[DFT (r2SCAN)] monoclinic Ta₂Nb₄As₃Sb₃ (Cm): volume = 19 Å³ per atom
[rVV10] C2N4O4Se3 (C2/c): volume = 16 Å³ per atom
[PET-MAD-S 1.6 (machine-learned potential)] thiogallate-type cadmium aluminum selenide: volume = 26 Å³ per atom [experiment: volume 25.20 Å³/atom (diffraction)]
[SevenNet-l3i5 (machine-learned potential)] trigonal SrCuTeO₆ (P3̄1c): transverse speed of sound in a polycrystal = 2.704 km/s, elastic Debye temperature = 373.7 K
[DFT-PBEsol] monoclinic Li₂NiBr₅ (lithium nickel bromide) (Cm), biaxially strained by -1.6% in the (010) plane: calculated band gap = 0.0 eV
[hybrid DFT (HSE06)] tetragonal Cs₂FeBrF₆ (I4/mmm), -2.4% axial strain in the [110] direction: calculated band gap = 3.1 eV
[HISS] Ca4SbBr5 (C2/m), +3% uniaxial strain along [010], other dimensions held: calculated band gap = 2.7 eV
[rVV10] C4Te6 (P21/c), at 8 GPa: volume = 22 Å³ per atom
[r2SCAN+D3(BJ)] NbS3-I (P-1), +0.8% biaxial strain in the (001) plane: volume = 19 Å³ per atom
[DFT-PBEsol] orthorhombic Tl₂MgFCl₃ (Immm): formation energy = -1.7 eV per atom
[MS-PBEl] trigonal Ba₃SrRh₂O₈ (barium strontium rhodium oxide) (P3̄m1): largest spin moment on one atom = 0.561 μB
[HSE12s] Cr3IrN (Pm-3m) (remark: doubtful: the run may have ended in a false, metastable or unconverged electronic or spin state): net magnetic moment = 0.2 μB per atom
[DFT (r2SCAN)] tetragonal CsNa₂VSe₄ (cesium sodium vanadium selenide) (I4̄2m): calculated smallest direct gap = 1.306 eV
[LDA+SOC] Co2PtPd (P4/mmm), no spin: density of states within about 0.4 eV of the Fermi level = 2.158 states/eV per atom
[PET-OMAD-S (machine-learned potential)] trigonal Na₂BePbP₂ (sodium beryllium lead phosphide) (P3m1), biaxially strained by -3% in the (0001) plane: energy relative to the unstrained cell = 15.93 meV/atom, mean in-plane stress, positive in tension = -4.149 GPa
[SOGGA11-X] trigonal K₃ClBr₂ (P3̄m1): calculated band gap = 7.0 eV
[DFT (r2SCAN)] monoclinic Au₂AgCu₂Zn₂ intermetallic (C2/m): lattice constant a = 9.273 Å, lattice constant b = 3.062 Å, lattice constant c = 7.238 Å, density = 12.30 g/cm³, mean distance to the nearest neighbour = 2.592 Å, β of the conventional cell = 93.29 °
[rVV10] monoclinic C₆Cl₄S₄ (P2₁/c), +2.4% axial strain in the [001] direction: hole mass (harmonic mean over directions) = 2.752 m_e, energy relative to the unstrained cell = 0.116 meV/atom, uniaxial stress, positive in tension = 0.056 GPa
[SevenNet-0 (machine-learned potential)] Sr5Bi2OSe (P4/mmm): volume = 33 Å³ per atom
[PET-OMat-S (machine-learned potential)] InAl5P3Sb3 (P3m1), -0.8% biaxial strain in the (0001) plane: energy relative to the unstrained cell = 1.192 meV/atom, mean in-plane stress, positive in tension = -0.918 GPa
[revM06] monoclinic POF (P2₁): calculated band gap = 7.2 eV
[DFT (r2SCAN)] trigonal PtNi₃Cu₂ intermetallic (P3̄m1): density of states within about 0.4 eV of the Fermi level = 0.919 states/eV per atom, spin polarisation near the Fermi level = -61.07 %, shear modulus (Hill average) = 83.21 GPa, Young's modulus (Hill average) = 219.5 GPa, elastic constant C11 = 348.7 GPa, elastic constant C12 = 141.3 GPa
[DFT-PBEsol] trigonal Ac₂S₂Te (P3̄m1): calculated band gap = 2.2 eV
[rVV10] triclinic C₁₆H₁₀ZnN₄O₂ (P1̄), pressure: 1 GPa: lowest optical phonon at the zone centre (negative if imaginary) = -88.17 cm⁻¹